With PBEsol, we obtain for Mg2HgZn3Te6 [P3m1] a bulk modulus B0 of 43 GPa. Calculations on CaCu2SiSe4 [I-42m] with r2SCAN yield a volume of 23.1 Å^3/atom. With PBEsol, we obtain for Cu2ZnPbSe4 [I-4] (under 2 GPa) (remark: without LO-TO splitting) a highest phonon wavenumber at q = 0 (without LO–TO splitting) of 221 cm⁻¹. Calculations on ordered Hg0.25Mg0.75Te [Amm2] (uniaxial strain ∥ [001]: +1%) with AM05 yield a calculated lowest direct band-gap energy E_dir of 0.881 eV. With r2SCAN, we obtain for Sc2MgSi2 [P4/mbm] (remark: doubtful) a density of states N(E) averaged over approximately EF ± 0.2 eV of 0.314 states/eV per atom. Calculations on Mo3Ru2Cu [P4/mmm] with PBEsol yield a calculated E_gap of 0.00 eV. When unstrained GaN (P63mc) is measured, the volume is 11.52 Å³/atom (diffraction). Calculations on wurtzite GaN [P63mc] (+1% biaxial strain in the (11-20) plane) with PBEsol yield a volume of 11.5 Å^3/atom. Calculations on Pb2GeSiO8 [C2/m] with MACE-MPA-0 (machine-learned potential) (remark: without LO-TO splitting) yield a highest phonon wavenumber at q = 0 (without LO–TO splitting) of 681 cm⁻¹. With r2SCAN, we obtain for CdZn4Te4S [I-4] a me* of 0.12 m_e. With AM05, we obtain for ScNbSn [P4/nmm] a density of states N(E) averaged over approximately EF ± 0.4 eV of 0.815 states/eV per atom. Calculations on CdAs2 [I4122] (-4.5% biaxial strain in the (110) plane) with WC yield a calculated lowest direct band-gap energy E_dir of 0.750 eV. With PBEsol, we obtain for Pt2AuZn3 [P4/mmm] (under 4.5 GPa) a volume of 14.1 Å^3/atom. With evGW0@PBEsol, we obtain for Ba2SnGeO6 [P21] a calculated lowest direct band-gap energy E_dir of 5.036 eV. Calculations on KIn2Cu3P2 [R-3m] (lattice parameters set to KNa2Cu3P2 values) with PBEsol yield a density of states N(E) averaged over approximately EF ± 0.2 eV of 0.439 states/eV per atom. With PBEsol, we obtain for KNaTiWN4 [I-4] a total (electronic + ionic) dielectric constant of 15.3. Calculations on FeAsF6 [R-3] with PBEsol (remark: not the ground state) yield a bulk modulus B0 of 17 GPa. With PBEsol, we obtain for TiIr4Pt [F-43m] a density of states N(E) averaged over approximately EF ± 0.2 eV of 1.267 states/eV per atom, a Hill-averaged shear modulus GH of 105.4 GPa, a polycrystalline Young's modulus (Hill) of 281.6 GPa, an elastic stiffness c11 of 400.1 GPa, an elastic stiffness c12 of 229.2 GPa and an elastic stiffness c44 of 121.3 GPa. Calculations on Ba4BiTe2Br [I4/mmm] with PET-OMat-S (machine-learned potential) yield an elastic stiffness c44 of 9.44 GPa, a Poisson's ratio (Hill) of 0.258, a longitudinal wave velocity of the polycrystalline aggregate of 2.923 km/s, a transverse sound velocity vt of the polycrystalline aggregate of 1.668 km/s and an elastic Debye temperature θD of 155.9 K. Calculations on TiNb5N6 [R32] with SevenNet-l3i5 (machine-learned potential) yield a Hill-averaged shear modulus GH of 168.2 GPa, a polycrystalline Young's modulus (Hill) of 423.3 GPa, an elastic stiffness c11 of 496.4 GPa, an elastic stiffness c12 of 219.4 GPa, an elastic stiffness c13 of 112.9 GPa and an elastic stiffness c33 of 759.0 GPa. With HSE06, we obtain for Rb2TeO3 [P321] (-1.5% biaxial strain in the (0001) plane) a perpendicular strain ε⊥ along the (0001) normal of 1.010 %. With PET-OMat-S (machine-learned potential), we obtain for lithium oxide (Li2O) [Fm-3m] (uniaxial strain ∥ [111]: +4.5%) a lattice thermal conductivity at room temperature, averaged over x, y and z of 13.68 W m-1 K-1, a 300 K lattice thermal conductivity (LTC) transverse to the c axis of 14.86 W m-1 K-1, a lattice thermal conductivity parallel to c (300 K) of 11.32 W m-1 K-1 and an average lattice thermal conductivity of the isotopically pure crystal at room temperature of 13.95 W m-1 K-1. Calculations on ordered SnSe0.25S0.75 [Cm] with HSE06 (remark: doubtful: it includes the strain energy of another functional's geometry) yield a formation energy referenced to the I4/m phases of SnS and SnSe of 3.533 meV atom⁻¹. With LAK, we obtain for TaTiSi4 [Amm2] (lattice parameters set to ZrTiSi4 values) a density of states N(E) averaged over approximately EF ± 0.2 eV of 0.462 states/eV per atom. Calculations on LiRuF6 [R-3] with MS2 yield a total magnetic moment per atom of 0.38 Bohr magnetons per atom. Calculations on RuAgBi2O6 [R3] with WC yield a total magnetic moment per atom of 0.07 Bohr magnetons per atom. Calculations on WTi3C4 [I4/mmm] with r2SCAN yield a volume of 10.1 Å^3/atom. With r2SCAN, we obtain for La2NiCuGe2 [P-6m2] an e-ph resistivity at room temperature (I ∥ ab) of 24.48 μΩ·cm, a c-axis electron-phonon resistivity at room temperature of 484.0 μΩ·cm, an EPC constant λ of 0.285 and a mean free path of electrons at room temperature of 7.991 nm. Calculations on Na6OS2 [P-3m1] with SCAN+rVV10 yield a volume of 17.9 Å^3/atom. With PBEsol, we obtain for Cs2NaGaF6 [Fm-3m] a minimum optical phonon frequency ω_min at the Γ point (imaginary modes negative) of 78.31 cm⁻¹, a direction-averaged optical dielectric constant of 2.393, a long-wavelength index of refraction (isotropic average) of 1.547 and a double refraction (ne − no) of 0.000. With r2SCAN, we obtain for La2Zn4AlGa3 [C222] a theoretical density of 6.590 g/cm3, a mean nearest-neighbour distance of 2.668 Å, a unit-cell parameter a of 6.031 Å, a cell length b of 10.72 Å, a lattice constant c of 6.044 Å and an average nearest-neighbor distance at the 16-coordinate La site of 3.343 Å. Calculations on HfSc3Ga4Sb4 [I4mm] with PBEsol yield a bulk modulus B0 of 74 GPa. With HSE06, we obtain for RuIn3 [P42/mnm] (+2.4% uniaxial strain along [110]) a calculated lowest direct band-gap energy E_dir of 0.994 eV.